DFT results

Task: estimate the r2SCAN result for a (021) slab of Rb2BaHf4Ge3O16 (Cm, no. 8).
Answer: surface energy 0.7 J/m²

Task: estimate the r2SCAN+U result for holmium copper oxide (HoCuO3) (Cmc21, no. 36) (without spin polarization).
Answer: formation energy -2.3 eV per atom

Q: What does r2SCAN+U give for barium calcium tungsten oxide (Ba2CaWO6) (R-3, no. 148)?
A: The density is 6.65 g/cm³.

Task: estimate the r2SCAN+rVV10 result for K2Ge2O3 (I213, no. 199).
Answer: shear modulus 22 GPa and Young's modulus 55 GPa

Q: What does r2SCAN give for lithium oxide (Li2O2) (P42/mnm, no. 136)?
A: The net magnetic moment is 0.0 μB per atom.

Q: What does r2SCAN give for GaAlN2 (Pna21)?
A: The volume is 11 Å³ per atom.

Task: estimate the Boltzmann equation in r2SCAN result for CaAs2O6 (P63/mcm).
Answer: share of the lattice thermal conductivity that is tunnelling between modes at 300 K by the Boltzmann equation in r2SCAN 4.23 % and mean width of the phonons, as a share of their frequency, at 300 K by the Boltzmann equation in r2SCAN 0.85 %

Q: What does r2SCAN give for titanium zinc germanide (TiZnGe) (P4/nmm, no. 129)?
A: The density is 6.66 g/cm³, the energy above competing phases is 73 meV/atom, the cohesive energy is 3.71 eV/atom and the states at Fermi level is 0.43 per eV per atom.

Task: estimate the HSE06 result for lithium copper hydride (LiCu3H4) (Pmn21, no. 31).
Answer: volume 8 Å³ per atom

Task: estimate the HSE06 result for zincblende CdS.
Answer: computed least direct gap 2.14 eV
Measurements on it find a band gap of 2.42 eV (sphalerite, 298 K).

Q: What does r2SCAN, from the optical spectrum give for intermetallic Cs2Au3 (Immm, no. 71)?
A: The plasma energy of the free electrons is 3.75 eV.

Task: estimate the r2SCAN result for a (100) slab of intermetallic Cs2ZnSn (Cmcm, no. 63).
Answer: surface energy 0.2 J/m²

Task: estimate the HSE06 result for Te3Se3 (Cm).
Answer: computed least direct gap 1.26 eV and computed band gap with spin-orbit coupling 0.52 eV
Measurements on Se0.5Te0.5 (alloy, P3121) find an optical gap of 0.75 eV (approximate, nominal composition, optical absorption).

Q: What does r2SCAN give for karrooite (MgTi2O5) (remark: without LO-TO splitting)?
A: The highest zone-center phonon frequency is 792 cm⁻¹.
Experimentally, it has a highest zone-centre phonon of 784 cm⁻¹ (at room temperature, by Raman spectroscopy, on a powder).

Task: estimate the r2SCAN+U, with HSE06's ε∞ result for Na6Cu3Ti2SnO12 (C2/m, no. 12).
Answer: highest vibration at Γ, with the longitudinal shift 669 cm⁻¹ and static birefringence 2.26

Task: estimate the r2SCAN+U result for copper palladium oxide (CuPdO2) (P42/mmc, no. 131).
Answer: bulk modulus 171 GPa

Q: What does r2SCAN with independent particles and HSE06's gap, at 589 nm give for YSiHBrF3 (Pm)?
A: The birefringence at 589 nm, if that lies below the direct gap is 0.291 and the refractive index at 589 nm, if that lies below the direct gap is 1.80.

Task: estimate the r2SCAN+rVV10 result for intermetallic Cu2HgZn2 (I4/mmm, no. 139).
Answer: bulk modulus 122 GPa

Task: estimate the r2SCAN result for a (131) slab of intermetallic RbAg2Au3 (Cmmm, no. 65).
Answer: surface energy 0.7 J/m²

Task: estimate the r2SCAN result for BiNbO4 (Pnna).
Answer: shear modulus 35 GPa and Young's modulus 92 GPa

Q: What does DD-RSH-CAM give for AlBO3 (Cc)?
A: The computed excess of the least direct gap over the band gap by DD-RSH-CAM is 0.06 eV.

Task: estimate the r2SCAN result for sodium calcium iodide (NaCaI3) (Fddd, no. 70).
Answer: lattice thermal conductivity along a at 300 K by the Boltzmann equation in r2SCAN 0.50 W/(m K), lattice thermal conductivity along b at 300 K by the Boltzmann equation in r2SCAN 0.43 W/(m K), lattice thermal conductivity along c at 300 K by the Boltzmann equation in r2SCAN 0.65 W/(m K), free path beyond which half of the heat is carried at 300 K by the Boltzmann equation in r2SCAN 12.6 nm, mean lattice thermal conductivity with one isotope of each element at 300 K by the Boltzmann equation in r2SCAN 0.53 W/(m K) and share of the heat-carrying phonons' scattering that is by four-phonon collisions at 300 K by the Boltzmann equation in r2SCAN 16.0 %

Task: estimate the r2SCAN+U result for Cu2Ti2O5 (C2/m).
Answer: net magnetic moment 0.0 μB per atom

Task: estimate the HSE06 result for silver titanium niobium oxide (AgTi6Nb3O20) (C2, no. 5).
Answer: computed band gap 2.5 eV